DFT (PBE) predicts that C49 zirconium disilicide has a volume of 17 Å³/atom. Experiment gives it a volume of 16.79 Å³/atom (diffraction).